Simulation summary

Compound & Symmetry & Case & Functional & Formation energy per atom [eV atom⁻¹] & experimental value \\
\hline
MoO(OH)$_{2}$·H$_{2}$O & Pc & - & r2SCAN+U+rVV10 & -1.32 & - \\
BaPaUO6 & P4/nmm & - & r2SCAN+U & -3.68 & - \\
1T-ZrTe$_{2}$ & P$\bar{3}$m1 & - & r2SCAN+rVV10 & -1.06 & formation enthalpy -294.1 kJ/mol, or -1.016 eV/atom (powder, 298.15 K, fluorine combustion calorimetry) \\
SiHS & R$\bar{3}$ & - & r2SCAN & -0.34 & - \\
FeTcF7 & P-1 & - & r2SCAN+U & -2.42 & - \\
LiFeSi2O6 & P21 & - & r2SCAN+U & -2.54 & - \\
Fe2BP3O12 & P63/m & - & r2SCAN+U & -2.33 & - \\
Ag$_{4}$GdLi$_{5}$ & C2/m & - & r2SCAN & -0.14 & - \\
Mg$_{3}$Li$_{4}$B$_{2}$ & P$\bar{6}$m2 & spin-unpolarized & r2SCAN & -0.08 & - \\
InHfTaO6 & P-1 & - & r2SCANh & -2.99 & - \\
LiBF$_{4}$ & Pmn2$_{1}$ & - & PBE0 & -3.09 & LiBF4 (P3121): formation enthalpy -1838.4 kJ/mol, or -3.1756 eV/atom (298 K) \\
Ta$_{3}$CN & P3m1 & - & r2SCAN+rVV10 & -0.88 & - \\